DFT results

| Compound | Space group | Case | experiment | Functional | Remark | Result |
|---|---|---|---|---|---|---|
| HfZrO4 | P21/m | (010) surface, 7.1 Å film | - | PBE | - | electron affinity 2.29 eV |
| Ge2SiC | P3m1 | - | - | WC | - | density of states within about 0.2 eV of the Fermi level 0.151 states/eV per atom; mean Fermi velocity 4.401 10⁵ m/s |
| monoclinic InGaO3 | C2/m | - | band gap 3.3 eV (β-Ga2O3 type, approximate) | PBE | - | calculated smallest direct gap 1.460 eV |
| 1T-LiTiS2 | P-3m1 | - | volume 16.03 Å³/atom (diffraction) | PBEsol | - | volume 15.4 Å³ per atom |
| Hf2TiC3(110) surface | I4/mmm | 4.5 Å film | - | PBEsol | - | density of states within about 0.2 eV of the Fermi level 0.181 states/eV per atom |
| FeCoNi | - | (001)-oriented film, about 12 Å thick (on the ordered crystal's own axes), with Pd for the outermost Fe | - | revPBE | - | net magnetic moment 1.32 μB per atom |
| Zr3SnC4 | P-43m | - | - | GLLB-SC | - | calculated band gap 1.21 eV |
| Ti8C3N | C222 | - | - | MACE-MPA-0 (machine-learned potential) | - | bulk modulus 167 GPa |
| Fe5Co(010) surface | Cmmm | 17.9 Å film | - | MEAM (force field) | - | surface energy 2.37 J/m² |
| HfNbV2O8 | Pmmm | - | - | LDA | doubtful: it includes the strain energy of another functional's geometry | energy of mixing from HfV3O8 and HfNb3O8 in the Pmmm structure -31.16 meV/atom |
| Hf2Se3S | Cm | - | Hf2Se3S (alloy, P-3m1): band gap 1.35 eV (300 K, optical absorption edge) | PBE+rVV10L | - | calculated band gap 0.35 eV |
| SiGe3(11-20) surface | R3m | 8.0 Å film, hydrogen-capped | - | PBE | - | distance between the film's outermost nuclei other than H 6.027 Å; shortest distance between two atoms other than H 2.411 Å |
| Cs2SnCl2I4 | I4/mmm | - | - | PBE | doubtful | hole mass (harmonic mean over directions) 0.839 m_e |
| CaV2As2(11-20) surface | P-3m1 | 5.9 Å film | - | PBEsol | - | calculated band gap 0.00 eV |
| face-centered cubic La(001) surface | - | 10.3 Å film | La (P63/mmc): work function 3.5 eV (photoelectric measurement) | r2SCAN | - | work function 2.67 eV |
| Hf4ZrN5(010) surface | Immm | 6.8 Å film | - | PBEsol | - | density of states within about 0.2 eV of the Fermi level 0.353 states/eV per atom |
| GeSe2 | I-42d | P replacing Se, 1 in 16 | - | MACE-MPA-0 (machine-learned potential) | - | substitution energy 1.35 eV |
| ZrSnS3Te | P3m1 | - | - | PBE+D3(BJ) | - | lattice constant a 3.719 Å; lattice constant c 24.14 Å |
| Cu2O(111) surface | Pn-3m | 4.9 Å film | Cu2O (cuprite, Pn-3m): electron affinity 3.1 eV (300 K, approximate value) | vdW-DF2 | - | electron affinity 4.93 eV |
| Mg3STe2(11-20) surface | P3m1 | 10.9 Å film | - | PBEsol | - | electron affinity 3.43 eV |
| RuRhAgAl(110) surface | F-43m | 8.7 Å film | - | r2SCAN | - | work function 4.66 eV |
| TiS(11-20) surface | P-6m2 | 6.4 Å film | - | PBE | - | density of states within about 0.2 eV of the Fermi level 0.882 states/eV per atom |
| Ca2CuGe | Amm2 | Cd replacing Cu, 25% Cd | - | r2SCAN | - | density of states within about 0.4 eV of the Fermi level 0.582 states/eV per atom |
| rocksalt NaF(001) surface | - | 7.0 Å film | bulk NaF (NaCl structure, Fm-3m): band gap 11.6 eV | HSE06@PBE | - | calculated smallest direct gap 7.608 eV |